Band gap: theory against experiment

RbCd(CO3)F (P-6c2)
- calculated, HSE: 5.00 eV
- calculated, r²SCAN: 3.77 eV
- calculated, DD-r²SCANH with spin-orbit coupling: 7.46 eV
- measured: 5.35 eV (optical absorption edge)
- measured: 5.05 eV (powder, 295 K, UV-vis diffuse reflectance)

UNi2Ge2 (I4/mmm)
- calculated, r²SCAN: 0.00 eV
- calculated, r²SCAN+SOC: 0.00 eV
- calculated, r²SCAN+rVV10: 0.00 eV
- calculated, LDA: 0.00 eV
- calculated, GGA-PBEsol: 0.00 eV
- measured: 0 eV (ThCr2Si2 type, a metal, no gap)

FeB-type LaSi
- calculated, r²SCAN: 0.00 eV
- calculated, PBE+D4: 0.00 eV
- calculated, GGA-PBEsol: 0.00 eV
- calculated, LDA: 0.00 eV
- calculated, GGA-PBE: 0.00 eV
- measured: 0 eV (metallic, no gap)

LiNbO3-type LiTaO3
- calculated, PBE0: 6.19 eV
- calculated, mBJ: 5.11 eV
- calculated, LDA: 3.70 eV
- calculated, GGA-PBE: 3.77 eV
- calculated, GW (G0W0@PBEsol): 5.41 eV
- measured: 4.7 eV (optical gap, near-stoichiometric ferroelectric LiTaO3, UV-visible-NIR absorption)
- measured: 4.64 eV (optical absorption edge)
- measured: 4.6 eV

L12 LaSn3 (Pm-3m)
- calculated, GGA-PBEsol: 0.00 eV
- calculated, HSE: 0.00 eV
- calculated, LDA: 0.00 eV
- calculated, GGA-PBE: 0.00 eV
- calculated, rSCAN: 0.00 eV
- measured: 0 eV (a metal, no gap)

FeB (Pnma)
- calculated, TM: 0.00 eV
- calculated, GGA-PBEsol: 0.00 eV
- calculated, LDA: 0.00 eV
- calculated, r²SCAN: 0.00 eV
- calculated, GGA-PBE: 0.00 eV
- measured: 0 eV (a metal, no gap)

LaCoO3 (R-3c)
- calculated, r²SCAN+rVV10: 0.48 eV
- calculated, GGA-PBE: 0.00 eV
- calculated, LDA: 0.00 eV
- calculated, LDA (VWN): 0.00 eV
- calculated, r²SCAN: 0.47 eV
- measured: 0.6 eV (rhombohedral distorted perovskite)
- measured: 0.3 eV (at an unstated temperature, by optical conductivity)
- measured: 0.5 eV (perovskite, low-spin state, t2g to eg gap)

Na2Ti3O7 (P21/m)
- calculated, r²SCANh: 4.52 eV
- calculated, DD-r²SCANH: 5.79 eV
- calculated, r²SCAN: 3.57 eV
- calculated, LDA: 3.18 eV
- calculated, HSE: 4.83 eV
- measured: 3.7 eV (optical gap, pristine, undoped, UV-vis diffuse reflectance)